Calculated properties

r2SCAN gives K3HTe in Pm-3m a cell volume per atom of 30 Å³/atom.
r2SCAN predicts that Pb2BeO3 in R32 has a cell volume per atom of 20 Å³/atom.
r2SCAN+rVV10 gives RbBrF2 in C2/m a cell volume per atom of 21 Å³/atom.
Experiment gives Li2TeO4 (P4122) a volume of 10.82 Å³/atom (diffraction). r2SCAN gives lithium tellurate in P4_122 a cell volume per atom of 11 Å³/atom.
r2SCAN predicts that CeSnN in P4/nmm has a cell volume per atom of 23 Å³/atom.
r2SCAN predicts that Sr2ScAsO6 in Fm-3m has a cell volume per atom of 12 Å³/atom.
PBEsol predicts that Tl2CdSiTe4 in I-42m has a cell volume per atom of 30 Å³/atom.
r2SCAN gives SrIr3Ge2 in P6/mmm a cell volume per atom of 18 Å³/atom.
r2SCAN+rVV10 predicts that CsCuCdS2 in I-4m2 has a cell volume per atom of 24 Å³/atom.
r2SCAN predicts that YRh6Si4 in P-6m2 has a cell volume per atom of 14 Å³/atom.
r2SCAN predicts that UPt4Ge12 in Im-3 has a cell volume per atom of 19 Å³/atom.
r2SCAN predicts that Ti2Tc3CoGe2 in P-4m2 has a cell volume per atom of 14 Å³/atom.
optB86b-vdW gives TaNbS in P4/nmm a cell volume per atom of 17 Å³/atom.
Measurements on LuBi2O4Br (P4/mmm) find a volume of 16.82 Å³/atom (diffraction). r2SCAN+rVV10 predicts that LuBi2O4Br in P4/mmm has a cell volume per atom of 17 Å³/atom.
r2SCAN gives LiBeSi in P6_3/mmc a cell volume per atom of 13 Å³/atom.
r2SCAN+rVV10 gives MgZnSe2 in P-4m2 a cell volume per atom of 24 Å³/atom.
r2SCAN gives YNiN in P4_2/mmc a cell volume per atom of 14 Å³/atom.
r2SCAN+rVV10 predicts that Cs2GeI3Cl in Imm2 has a cell volume per atom of 43 Å³/atom.
r2SCAN predicts that CaGeP2Se6 in P2_1 has a cell volume per atom of 26 Å³/atom.
r2SCAN predicts that TcIr3 in P6_3/mmc has a cell volume per atom of 14 Å³/atom.
r2SCAN+rVV10 predicts that Li4Al3Si3O12Br in P-43n has a cell volume per atom of 13 Å³/atom.
r2SCAN gives Ba2Cu2HgO4 in C2/m a cell volume per atom of 19 Å³/atom.
r2SCAN+rVV10 predicts that SnAsBr in P2_1/m has a cell volume per atom of 28 Å³/atom.
r2SCAN gives Pd4Cu3In in I4/mmm a cell volume per atom of 14 Å³/atom.